Computed values

- hexagonal FeMnAs in P-62m: PBE (remark: doubtful) electronic density of states near the Fermi level (within about 0.2 eV) 0.437 states/eV per atom, spin polarization near E<sub>F</sub> -27.59 %
- rhombohedral ordered Mg<sub>0.5</sub>Zn<sub>0.5</sub>O in R-3m: revPBE+D3(BJ)+U cell volume per atom 9.0 Å^3/atom
- perovskite CdCsF3, +3.6% axial strain along [001] at fixed cross-section: r2SCAN mean nearest-neighbor separation 2.446 Å, shortest center-to-vertex distance in the Cd coordination polyhedron 2.244 Å, maximum distance from Cd to its first-shell neighbors 2.325 Å
- trigonal Te, -1.5% uniaxial strain along [11-20]: PBEsol mean lateral strain ε<sub>lat</sub> 0.399 %
- GaAl3N4 in P-43m: PBEsol+D3(BJ) (remark: without LO-TO splitting) highest optical phonon frequency at Γ 716 cm-1
- rhombohedral ordered Mg<sub>0.5</sub>Zn<sub>0.5</sub>Te in R3m: PBEsol bulk modulus 42 GPa
- monoclinic NiFeB<sub>2</sub> in P2<sub>1</sub>/m, +0.8% uniaxial strain along [001]: PBEsol calculated band gap 0.00 eV
- rhombohedral Sb<sub>2</sub>Se<sub>2</sub>Te in R-3m: rev-vdW-DF2 a-axis length 4.151 Å, unit-cell parameter c 28.98 Å, density ρ 6.096 g/cm^3, mean nearest-neighbor separation 2.903 Å [observed: a = 4.115 Å (tetradymite type)]
- BP in P63/mmc: LDA cell volume per atom 15.4 Å^3/atom [observed: BP (F-43m): volume = 11.77 Å³/atom (diffraction)]
- SnGeSi6 in Cm: LDA (remark: doubtful: the gap is so narrow that the bands may be crossed or inverted) calculated band gap 0.13 eV
- monoclinic I<sub>2</sub>O<sub>5</sub> in P2<sub>1</sub>/c, +1.5% biaxial strain in the (010) plane: r2SCAN average electron effective mass 0.86 m₀
- 8H-ZnS: HSE06@PBE calculated band gap 3.18 eV [observed: band gap = 3.83 eV (8H)]
- cubic Laves phase Pt<sub>2</sub>La: r2SCAN Poisson's ratio from the Hill-averaged bulk and shear moduli 0.324, polycrystalline longitudinal sound velocity 4.004 km s⁻¹, v<sub>t</sub> (polycrystal) 2.045 km s⁻¹, θ<sub>D</sub> from elastic constants 251.1 K [observed: Debye temperature = 236 K]
- InAl2Sb3 in P3m1: r2SCAN (remark: doubtful: differences from other cells or methods may come from unequal k-meshes, smearings or other settings) formation energy from the elements -0.23 eV atom⁻¹
- tetragonal PbHgNa<sub>2</sub>Li<sub>4</sub> in P4/mmm, +0.8% biaxial strain in the (001) plane: PBE+D3(BJ)+SOC electronic density of states near the Fermi level (within about 0.2 eV) 0.405 states/eV per atom
- Sc2O3 in R-3c: LDA density ρ 4.096 g/cm^3, mean nearest-neighbor separation 2.038 Å, a-axis length 5.265 Å, unit-cell parameter c 13.97 Å, average distance from the Sc site to its 6 nearest neighbors 2.099 Å [observed: Sc2O3 (Ia-3): density = 3.86 g/cm³ (calculated theoretical (pore-free) density)]
- tetragonal NbTi<sub>2</sub>HfN<sub>4</sub> in P4mm, +1.5% biaxial strain in the (100) plane: PBEsol unit-cell parameter c 8.797 Å, density ρ 8.442 g/cm^3, mean nearest-neighbor separation 2.124 Å, shortest center-to-vertex distance in the Ti coordination polyhedron 2.046 Å, maximum distance from Ti to its first-shell neighbors 2.258 Å, ε<sub>⊥</sub> (normal to the (100) plane) -0.960 %
- trigonal CrZrN<sub>2</sub> in P-3m1: MS2 (remark: not the ground state; doubtful: it includes the strain energy of another functional's geometry) formation energy from the elements -1.03 eV atom⁻¹
- trigonal Zr<sub>3</sub>STe<sub>5</sub> in P3m1, -3% biaxial strain in the (0001) plane: r²SCAN+D3(BJ) electronic density of states near the Fermi level (within about 0.2 eV) 0.244 states/eV per atom, energy relative to the unstrained structure 15.91 meV atom⁻¹, average in-plane stress (σ<sub>xx</sub> + σ<sub>yy</sub>)/2 (tensile > 0) -2.896 GPa
- monoclinic ordered Ga<sub>1.5</sub>Al<sub>0.5</sub>Se<sub>3</sub> in Cm: SevenNet-0 (machine-learned potential) (remark: doubtful: it relaxed to a cell whose proportions differ from the given one's by over 8%) cell volume per atom 26.4 Å^3/atom
- tetragonal TaInAg<sub>2</sub>O<sub>5</sub> in P4mm: PBE electronic density of states near the Fermi level (within about 0.2 eV) 0.056 states/eV per atom
- cubic PtHfSi in F-43m: PBEsol formation energy from the elements -1.05 eV atom⁻¹
- tetragonal RuCePO in P4/nmm, at 15 GPa: PBE calculated band gap 0.00 eV [observed: RuCePO (P4/nmm) at ambient pressure: band gap = 0 eV (a metal, no gap)]
- rhombohedral ScBiO<sub>3</sub> in R3c: WC calculated band gap 2.90 eV